Simulation summary

At the LAK level, ScInN2 in P4/mmm, tetragonal shows a volume of 12.4 Å3/atom.
At the r²SCAN level, β-PbLi shows an average DOS within approximately ±0.2 eV of the Fermi level of 0.326 states/eV per atom, a Fermi-surface average of vF of 15.08 10⁵ m/s, a Hill shear modulus of 13.65 GPa, an isotropic Young's modulus in the Voigt–Reuss–Hill (VRH) scheme of 36.27 GPa, a C11 of 48.95 GPa and a C12 of 28.49 GPa.
At the GGA-PBEsol level, AlTaO4 (aluminum tantalate) in P-4m2, tetragonal (remark: doubtful) shows a me* of 0.79 m_e.
According to revPBE+D3, β-bismuth monoiodide (under biaxial strain of +4.5% in the (001) plane) has a directional harmonic mean hole mass ⟨1/mh*⟩⁻¹ of 0.566 m_e, an energy relative to the unstrained structure of 22.64 meV per atom and a mean in-plane normal stress in the tension-positive convention of 1.714 GPa.
According to optB86b-vdW, a sheet of Hf2ZrS2Se4 has a theoretical minimum direct band gap of 1.434 eV.
At the rVV10 level, TiPbS3 in R3m, rhombohedral shows a theoretical band-gap energy of 0.00 eV.
At the r²SCAN level, osbornite (titanium nitride) shows a volume of 9.5 Å3/atom. Measurements on it find a volume of 9.51 Å³/atom (diffraction).
According to GGA-PBEsol, rutile hafnium oxide has a relative energy vs. the P21/c polymorph of 56.45 meV per atom.